When AuPt2Zr2YSb4 (Cc, monoclinic) is calculated with r2SCAN meta-GGA, the volume per atom is 22.1 Å³/atom.

We ran r2SCAN+U+rVV10 on murdochite-type MnNi6O8 and found that its shear modulus G is 98 GPa and its Young's modulus is 251 GPa.

When Cu3BS4 (I-42m, tetragonal) is calculated with r2SCAN meta-GGA, the density is 4.37 g/cm3, the E_hull (compound itself excluded from the hull) is -18 meV/atom, the cohesive energy is 4.10 eV/atom and the electronic density of states at the Fermi level N(EF) is 0.59 per eV per atom.

When Y3AlN (Pm-3m) is calculated with r2SCAN meta-GGA, the net spin moment is 0.00 μB/atom.

When Bi2DyO4Cl (P4/mmm, tetragonal) is calculated with r2SCAN with the gap of HSE06, with independent particles, the extinction coefficient κ of the film at a wavelength of 193 nm is 1.19 and the film refractive index at 193 nm is 2.90.

When Co7Hf (P4/mmm, tetragonal) is calculated with r2SCAN meta-GGA, the net spin moment is 1.31 μB/atom. When Co7Hf (hexagonal) is measured, the saturation moment per atom is 0.997 μB.

When ilmenite-type lithium metatantalate is calculated with r2SCAN meta-GGA, the E_f is -2.89 eV/atom. Experiment gives LiTaO3 (rhombohedral, R3c) a formation enthalpy of -1416 kJ/mol, or -2.935 eV/atom (powder, 298 K, oxide melt solution calorimetry with thermochemical cycle).

When SnCd3Hg3TlAs3Se12 (R3, rhombohedral) is calculated with r2SCAN+rVV10, the calculated band-gap energy is 2.10 eV.